| Compound | Symmetry | Method | Remark | Result | expt. |
|---|---|---|---|---|---|
| Tl3(OH)2Cl | C2/m | vdW-DF-cx | - | ΔEf -0.85 eV per atom | - |
| LaPt₃Si | P4mm | DFT-r2SCAN | - | ΔEf -1.18 eV per atom | - |
| Ir₄Zn₃Ge | Im3̄m | r²SCAN, at 300 K with vibrations | - | equilibrium volume at 300 K (r2SCAN + phonons) 13.72 Å3/atom | - |
| PdH | Pm3̄m | DFT-r2SCAN | - | average volume per atom 9.7 Å3/atom | PdH (Fm-3m): volume = 8.52 Å³/atom (diffraction) |
| Li₅TaSi₂O₉ | P4mm | DFT-r2SCAN | - | net magnetic moment μ 0.00 Bohr magnetons per atom | - |
| Ba4SiB9N9F12 | P3 | DFT-r2SCAN | - | average volume per atom 12.9 Å3/atom | - |
| Li₄CdAs₂ | Pmm2 | r²SCAN+rVV10 with independent particles and r²SCAN+rVV10's gap, at long wavelengths | - | Δn(ω→0) in the IPA 0.076; static refractive index in the independent-particle approximation 3.12 | - |
| RbKSiS₃ | C2/m | DFT-HSE06 | - | calculated minimum direct band gap 3.93 eV | - |
| LaCuIn | P6̄2m | DFT-PBEsol | - | mass per unit volume 7.78 g/cc; total DOS at the Fermi energy 0.66 per eV per atom | - |
| Li₂CuTaS₄ | P4̄2m | DFT-HSE06 | - | calculated minimum direct band gap 3.67 eV | - |
| LiLuO₂ | R3̄m | DFT-HSE06 | - | calculated minimum direct band gap 6.31 eV; mass per unit volume 7.66 g/cc; decomposition energy ΔEd (compound minus competing phases) 89 meV/atom | - |
| CaPdGa | Pnma | DFT-r2SCAN | - | average volume per atom 20.1 Å3/atom | - |
| NaBiSn₂Te₄ | C2/m | r²SCAN+rVV10 | - | static relative permittivity 177.5 | - |
| NaDyPb2 | P4/mmm | DFT-r2SCAN | 4f moments left out | net magnetic moment μ 0.00 Bohr magnetons per atom | - |
| CsYI₃ | P6₃/mmc | r²SCAN+rVV10 | - | ΔEf -1.60 eV per atom | - |
| AgSbI₄ | C2/c | DFT-HSE06 | - | calculated band gap 2.37 eV | - |
| BaZnGaPb₂ | I4mm | DFT-r2SCAN | - | ΔEf -0.41 eV per atom | - |
| CaZnH₄ | I4̄2m | DFT-HSE06 | - | calculated minimum direct band gap 5.09 eV | - |
| Ca3AlN | P63/mmc | DFT-PBE | - | ΔEf -0.46 eV per atom | - |
| YHSe | P63/mmc | DFT-r2SCAN | - | average volume per atom 16.7 Å3/atom | - |
| SbTeI | R3m | HSE06+D3 | - | calculated band gap 1.05 eV | SbTeI (phase not stated): optical gap = 1.25 eV (along c, E parallel to c) |
| ScIn3O6 | R3 | DFT-HSE06 | - | ΔEf -2.12 eV per atom | - |
| RbSc(SO₄)₂ | C2/m | r²SCAN+rVV10 | - | ΔEf -2.26 eV per atom | - |
| Tl₂HgS₂ | Pbam | r²SCAN+rVV10 | - | average volume per atom 27.4 Å3/atom | - |